Simulation summary

According to r2SCAN meta-GGA, tetragonal barium molybdate has an incompressibility of 63 GPa. When it is measured, the bulk modulus is 56 GPa (scheelite, high-pressure synchrotron powder X-ray diffraction).

At the r2SCAN+U level, CaWO4 (I41/a) shows an incompressibility of 85 GPa. In the lab, it shows a bulk modulus of 77.28 GPa (tetragonal, 295 K, Hill average of measured adiabatic single-crystal elastic constants).